Crystal	Space group	Case	experiment	Method	Remark	Result
In2SnO5	Cc	-	-	r2SCAN+rVV10	-	enthalpy of formation -1.87 eV/atom
SiSeF8	P-1, #2	-	-	r2SCAN+rVV10	-	enthalpy of formation -2.60 eV/atom
monoclinic Sr<sub>2</sub>MoO<sub>5</sub>	No. 14	-	-	r2SCAN+rVV10	-	V/N 13.6 Å³/atom
hexagonal ZnAlN	No. 186	-	-	r2SCAN	-	enthalpy of formation -0.63 eV/atom
LaSc2NbS6	R3	-	-	r2SCAN+rVV10	-	calculated density 3.95 g cm⁻³; signed distance to the hull of all other phases (positive above) 106 meV/atom; cohesion energy 5.80 eV/atom; total density of states (TDOS) at E<sub>F</sub> 0.09 per eV per atom
tetragonal CrNb<sub>8</sub>VO<sub>7</sub>	No. 123	-	-	r2SCAN	the magnetic order is undecided	largest atom-resolved magnetic moment 1.14 μ_B; saturation magnetic polarisation J<sub>s</sub> 0.08 T; absolute value of the spin polarization at E<sub>F</sub> 25 %; energetic preference for ferromagnetism over the lowest-lying alternative ordering 9 meV per magnetic atom
orthorhombic BaCdO<sub>2</sub>	No. 43	-	-	r2SCAN	-	calculated density 6.64 g cm⁻³; cohesion energy 4.18 eV/atom
Ba4Tc3O12	R-3m	double counting: following, bands: r2scan, kelvin: 600	-	r2SCAN+DMFT at 600 K, paramagnetic	-	calculated paramagnetic-phase band gap from dynamical mean-field theory 0.0 eV; largest dynamically screened local magnetic moment along a single axis in the paramagnetic phase (DMFT) 1.10 μ_B; largest instantaneous local magnetic moment along one axis from DMFT 2.05 μ_B
cubic MnRu	No. 221	-	-	r2SCAN	-	modulus of rigidity (G) 112 GPa; modulus of elasticity in tension 285 GPa
orthorhombic U<sub>3</sub>N<sub>5</sub>	No. 63	-	-	r2SCAN	-	V/N 16.9 Å³/atom
Sr2Mg3O5	C2/m	-	-	r2SCAN	-	V/N 12.6 Å³/atom
orthorhombic Cr<sub>7</sub>Ge	No. 51	-	-	r2SCAN	-	calculated density 6.93 g cm⁻³; signed distance to the hull of all other phases (positive above) 18 meV/atom; cohesion energy 3.52 eV/atom; total density of states (TDOS) at E<sub>F</sub> 0.35 per eV per atom
hexagonal Pd<sub>2</sub>VGe	No. 194	-	-	r2SCAN	-	calculated density 8.80 g cm⁻³; signed distance to the hull of all other phases (positive above) 212 meV/atom; cohesion energy 4.42 eV/atom; total density of states (TDOS) at E<sub>F</sub> 0.61 per eV per atom
LiAlSiO4·H2O	Pna21	-	-	r2SCAN+rVV10	-	net spin moment 0.00 Bohr magnetons per atom
tetragonal Ti<sub>2</sub>VMoTe<sub>5</sub>	No. 107	-	-	r2SCAN+rVV10	-	calculated density 6.96 g cm⁻³; signed distance to the hull of all other phases (positive above) 335 meV/atom; cohesion energy 4.06 eV/atom; total density of states (TDOS) at E<sub>F</sub> 0.33 per eV per atom
orthorhombic HfCrP	No. 62	double counting: fixed, bands: r2scan, kelvin: 600	-	r2SCAN+DMFT at 600 K with a fixed double counting, paramagnetic	-	calculated paramagnetic-phase band gap from dynamical mean-field theory 0.0 eV; largest dynamically screened local magnetic moment along a single axis in the paramagnetic phase (DMFT) 0.90 μ_B; largest instantaneous local magnetic moment along one axis from DMFT 2.14 μ_B
monoclinic V<sub>2</sub>O<sub>5</sub> (vanadia)	No. 12	-	V2O5 (Pmmn): volume = 12.91 Å³/atom (diffraction)	r2SCAN+U+rVV10	-	V/N 12.5 Å³/atom
orthorhombic CoAlB	No. 47	-	-	r2SCAN	-	calculated density 5.48 g cm⁻³; signed distance to the hull of all other phases (positive above) 124 meV/atom; cohesion energy 5.07 eV/atom; total density of states (TDOS) at E<sub>F</sub> 0.24 per eV per atom
rhombohedral VGa<sub>3</sub>Sn	No. 166	-	-	r2SCAN	-	calculated density 6.28 g cm⁻³; signed distance to the hull of all other phases (positive above) 74 meV/atom; cohesion energy 3.43 eV/atom; total density of states (TDOS) at E<sub>F</sub> 0.15 per eV per atom
orthorhombic La<sub>2</sub>In<sub>3</sub>N<sub>5</sub>	No. 31	-	-	r2SCAN	-	V/N 16.9 Å³/atom
trigonal Tl<sub>6</sub>Se<sub>2</sub>S	No. 147	-	-	HSE06+D3	-	calculated min. direct gap 1.18 eV; calculated energy gap including spin-orbit interaction 0.78 eV; calculated density 9.09 g cm⁻³; signed distance to the hull of all other phases (positive above) -3 meV/atom
orthorhombic Ba<sub>3</sub>Ru<sub>2</sub>P<sub>4</sub>	No. 43	-	-	r2SCAN	-	net spin moment 0.00 Bohr magnetons per atom
trigonal As<sub>2</sub>O<sub>3</sub> (diarsenic trioxide)	No. 150	-	As2O3 (monoclinic, P21/c): band gap = 4.0 eV	evGW0 from r2SCAN	-	lowest direct quasiparticle bandgap at the evGW₀ level 6.22 eV
orthorhombic KFeO<sub>2</sub> (potassium monoferrite)	No. 43	-	-	r2SCAN	-	calculated density 3.36 g cm⁻³; signed distance to the hull of all other phases (positive above) 97 meV/atom; cohesion energy 4.51 eV/atom